How well do first-principles methods describe Cs2SiAs2 (Ibam)?

Volume: expt.: 35.06 Å³/atom (diffraction) | calculated: r²SCANh 35.99 Å³/atom; r2SCAN 36.16 Å³/atom; HSEsol 34.66 Å³/atom; r²SCAN+rVV10 34.95 Å³/atom; MACE-MPA-0 (machine-learned potential) 35.73 Å³/atom; PET-OMAD-S+D3(BJ) (machine-learned potential) 32.15 Å³/atom; PBEsol+D3(BJ) 32.66 Å³/atom; HSE06 36.44 Å³/atom; rev-vdW-DF2 35.24 Å³/atom; PBEsol 34.69 Å³/atom; PBE 37.29 Å³/atom